DFT results

GaBAs2 (P-4m2) was studied in DFT (r2SCAN), where its volume equals 18 Å3/atom.

rhombohedral Pb₈S₆SeTe (#166) (-1% uniaxial strain along [0001]) was studied in WC, where its volume equals 27 Å3/atom.

C15 Al₂Ca was studied in DFT (r2SCAN), where its volume equals 21 Å3/atom. Experimentally, it has a volume of 21.49 Å³/atom (diffraction).

L12 Ni3Ge (Pm-3m) (at 8 GPa) was studied in SCAN, where its volume equals 11 Å3/atom.

rhombohedral CoO₂Zn (#166) (started as R-3m) was studied in MACE-MPA-0 (machine-learned potential) (remark: not the ground state), where its volume equals 10 Å3/atom.

Within PET-MAD-S 1.6 (machine-learned potential), hexagonal AuGaSc (#186) (-1.6% biaxial strain in the (0001) plane) is found to have a volume of 18 Å3/atom.

rhombohedral BiLi₆Sb (#166) (-0.5% biaxial strain in the (0001) plane) was studied in DFT (PBE), where its volume equals 18 Å3/atom.

tetragonal HV₂ (#141) (-1% biaxial strain in the (001) plane) was studied in DFT (PBEsol), where its volume equals 9 Å3/atom.